DFT results

WC run on cubic strontium zirconate finished: volume = 14.1 Å3/atom [lab value: SrZrO3 (Pnma): volume = 13.79 Å³/atom (diffraction)]